Simulation summary

According to PBEsol, Au₄CsRbP₂ (I-4m2, No. 119) has a density of 6.992 g/cm³, a mean distance to the nearest neighbour of 2.688 Å, a lattice constant a of 5.954 Å, a lattice constant c of 14.31 Å and a mean distance from the Cs site to its 20 nearest neighbours of 4.218 Å.

At the r²SCAN level, CsRbSrS2O8 (R3m) shows a density of 4.008 g/cm³, a mean distance to the nearest neighbour of 1.782 Å, a lattice constant a of 5.612 Å and a mean distance from the S site to its 4 nearest neighbours of 1.485 Å.

At the r²SCAN level, LaScCS (R3m) shows a density of 4.922 g/cm³, a mean distance to the nearest neighbour of 2.556 Å, a lattice constant a of 3.714 Å, a lattice constant c of 19.31 Å and a mean distance from the La site to its 6 nearest neighbours of 2.813 Å.

At the r²SCAN level, Ru₃ScB₂ (P6/mmm, No. 191) shows a density of 8.156 g/cm³, a mean distance to the nearest neighbour of 2.291 Å, a lattice constant a of 5.409 Å, a lattice constant c of 2.972 Å and a mean distance from the Sc site to its 20 nearest neighbours of 3.085 Å.

At the PBEsol level, La₂Mg₃ (C2/m, No. 12) (remark: doubtful: the cells may differ in a second way, such as a distortion that only some of them made, so their differences needn't come from the stated change) shows a density of 4.234 g/cm³, a mean distance to the nearest neighbour of 3.253 Å and a mean distance from Mg to its 12 nearest neighbours of 3.325 Å.

At the HSE06 level, MoNa₂O₂S₂ (C2/c, No. 15) shows a density of 2.596 g/cm³, a mean distance to the nearest neighbour of 2.036 Å, a lattice constant a of 12.21 Å, a lattice constant b of 6.809 Å, a lattice constant c of 9.023 Å and a β of the conventional cell of 125.7 °.

According to HSE06, ZnGaAlS2O2 (C2) has a density of 3.689 g/cm³, a mean distance to the nearest neighbour of 1.962 Å, a lattice constant a of 6.768 Å, a lattice constant b of 9.302 Å, a lattice constant c of 4.891 Å and a β of the conventional cell of 131.0 °.

According to r²SCAN, MgCa₂SbAs (Cmc2₁, No. 36) has a density of 3.682 g/cm³, a mean distance to the nearest neighbour of 2.878 Å, a lattice constant a of 4.489 Å, a lattice constant b of 17.20 Å, a lattice constant c of 7.038 Å and a mean distance from the Sb site to its 6 nearest neighbours of 3.069 Å.

At the r²SCAN+rVV10 level, Ta4Si3GeS4 (I-42m) shows a density of 8.999 g/cm³, a mean distance to the nearest neighbour of 2.546 Å, a lattice constant a of 4.888 Å and a mean distance from the Ta site to its 9 nearest neighbours of 2.656 Å.

At the r²SCAN level, Cu₃Ta (Fm-3m, No. 225) shows a density of 11.86 g/cm³, a mean distance to the nearest neighbour of 2.566 Å, a lattice constant a of 5.927 Å and a mean distance from the Cu site to its 12 nearest neighbours of 2.699 Å.

According to r²SCAN, Ti₂HfBa₃O₉ (P-3m1, No. 164) has a density of 6.901 g/cm³, a mean distance to the nearest neighbour of 2.165 Å, a lattice constant a of 5.730 Å, a lattice constant c of 7.025 Å and a mean distance from Ti to its 6 nearest neighbours of 1.996 Å.

At the r²SCAN+D3(BJ) level, TeBiI (P3m1, No. 156) shows a density of 6.647 g/cm³, a mean distance to the nearest neighbour of 3.118 Å, a lattice constant a of 4.364 Å, a lattice constant c of 7.022 Å and a mean distance from the Bi site to its 6 nearest neighbours of 3.158 Å. As measured, it has a density of 6.91 g/cm³ (experimental density) and a = 4.339 Å.

According to r²SCAN, Mg₄BeS₃Te₂ (R3m, No. 160) has a density of 3.045 g/cm³, a mean distance to the nearest neighbour of 2.481 Å, a lattice constant a of 4.099 Å, a lattice constant c of 51.45 Å and a mean distance from the Mg site to its 4 nearest neighbours of 2.571 Å.

At the r²SCAN level, CuAgZr₂ (P4/mmm, No. 123) shows a density of 8.014 g/cm³, a mean distance to the nearest neighbour of 2.867 Å, a lattice constant a of 2.993 Å, a lattice constant c of 8.184 Å and a mean distance from the Cu site to its 12 nearest neighbours of 2.881 Å.

At the r²SCAN level, ZnCu₃Sc₂Mg₂ (P-4m2, No. 115) shows a density of 5.014 g/cm³, a mean distance to the nearest neighbour of 2.757 Å, a lattice constant a of 4.520 Å, a lattice constant c of 6.396 Å and a mean distance from the Cu site to its 8 nearest neighbours of 2.763 Å.

At the PBEsol level, Sn₂Ag (R-3m, No. 166) shows a density of 7.707 g/cm³, a mean distance to the nearest neighbour of 2.873 Å, a lattice constant a of 4.762 Å, a lattice constant c of 11.36 Å and a mean distance from the Ag site to its 8 nearest neighbours of 2.891 Å.

According to r²SCAN, AgHg2GaO4 (I-42m) has a density of 8.617 g/cm³, a mean distance to the nearest neighbour of 2.018 Å, a lattice constant a of 5.255 Å, a lattice constant c of 8.970 Å and a mean distance from the Hg site to its 4 nearest neighbours of 2.255 Å.

According to r²SCAN, CdSrO₂ (R-3m, No. 166) has a density of 6.431 g/cm³, a mean distance to the nearest neighbour of 2.444 Å, a lattice constant a of 3.531 Å, a lattice constant c of 16.65 Å and a mean distance from the Sr site to its 6 nearest neighbours of 2.512 Å.

At the HSE06 level, ZrKO₃ (C2/m, No. 12) shows a density of 4.097 g/cm³, a mean distance to the nearest neighbour of 2.030 Å, a lattice constant b of 4.132 Å, a lattice constant c of 7.224 Å, a β of the conventional cell of 119.6 ° and a mean distance from the Zr site to its 6 nearest neighbours of 2.112 Å.

At the r²SCAN level, rock-salt MgSe (Fm-3m, No. 225) (+3% biaxial strain in the (110) plane) shows a density of 4.022 g/cm³, a mean distance to the nearest neighbour of 2.754 Å, a shortest distance from Mg to its first shell of neighbours of 2.754 Å, a longest distance from Mg to its first shell of neighbours of 2.814 Å and a strain normal to the (110) plane of -1.444 %. In experiments on unstrained MgSe (rock salt, Fm-3m), the density is 4.21 g/cm³.

According to r²SCAN, AlSrN (P4/nmm, No. 129) has a density of 3.804 g/cm³, a mean distance to the nearest neighbour of 2.078 Å, a lattice constant a of 3.781 Å, a lattice constant c of 7.855 Å and a mean distance from the Al site to its first shell of neighbours of 1.796 Å.

According to r²SCAN, Zr₂O (P-3m1, No. 164) has a density of 6.827 g/cm³, a mean distance to the nearest neighbour of 2.320 Å, a lattice constant a of 3.275 Å, a lattice constant c of 5.198 Å and a mean distance from the Zr site to its 3 nearest neighbours of 2.320 Å.

At the r²SCAN level, Ta₂VNb (Fm-3m, No. 225) shows a density of 12.42 g/cm³, a mean distance to the nearest neighbour of 2.800 Å, a lattice constant a of 6.466 Å and a mean distance from the Ta site to its 8 nearest neighbours of 2.800 Å.

According to r²SCAN, NiSrSiN (P4/nmm, No. 129) has a density of 5.053 g/cm³, a mean distance to the nearest neighbour of 2.076 Å, a lattice constant a of 3.768 Å, a lattice constant c of 8.723 Å and a mean distance from the Si site to its first shell of neighbours of 1.689 Å.

At the r²SCAN level, WNbSiGe (Pmm2) shows a density of 9.806 g/cm³, a mean distance to the nearest neighbour of 2.572 Å, a lattice constant a of 3.139 Å, a lattice constant b of 7.447 Å, a lattice constant c of 5.468 Å and a mean distance from the Nb site to its 12 nearest neighbours of 2.881 Å.

At the r²SCAN level, NbMo (Fd-3m, No. 227) shows a density of 9.425 g/cm³, a mean distance to the nearest neighbour of 2.785 Å, a lattice constant a of 6.433 Å and a mean distance from the Mo site to its 8 nearest neighbours of 2.785 Å.

According to HSE06, LiCuGa2SeS3 (P1) has a density of 3.963 g/cm³, a mean distance to the nearest neighbour of 2.325 Å, a lattice constant a of 5.488 Å, a lattice constant b of 5.544 Å, a lattice constant c of 6.544 Å and a mean distance from Se to its 4 nearest neighbours of 2.442 Å.

According to r²SCAN, RaMg2TeS2 (Immm) has a density of 4.731 g/cm³, a mean distance to the nearest neighbour of 2.715 Å, a lattice constant a of 4.292 Å, a lattice constant b of 5.523 Å, a lattice constant c of 13.81 Å and a mean distance from the Te site to its 2 nearest neighbours of 2.821 Å.

At the r²SCAN level, Pt₅Mn (Cmmm, No. 65) shows a density of 18.89 g/cm³, a mean distance to the nearest neighbour of 2.740 Å, a lattice constant a of 3.903 Å, a lattice constant b of 11.85 Å, a lattice constant c of 3.917 Å and a mean distance from the Mn site to its 12 nearest neighbours of 2.759 Å.

According to r²SCAN, Bi₂Ba₂O₂Te₃ (C2/m, No. 12) has a density of 6.634 g/cm³, a mean distance to the nearest neighbour of 2.569 Å, a lattice constant a of 14.70 Å, a lattice constant b of 4.404 Å, a lattice constant c of 10.09 Å and a β of the conventional cell of 122.0 °.

At the r²SCAN level, PtSrGe₃ (I4mm, No. 107) shows a density of 8.068 g/cm³, a mean distance to the nearest neighbour of 2.665 Å, a lattice constant a of 4.515 Å, a lattice constant c of 10.11 Å and a mean distance from the Pt site to its 5 nearest neighbours of 2.505 Å. Measurements on it find a = 4.486, c = 10.136 Å (X-ray powder diffraction).

According to r²SCAN, B₃Al₂P₂Sb₃ (R3m, No. 160) has a density of 4.450 g/cm³, a mean distance to the nearest neighbour of 2.237 Å, a lattice constant a of 3.772 Å, a lattice constant c of 46.68 Å and a mean distance from the B site to its 4 nearest neighbours of 2.273 Å.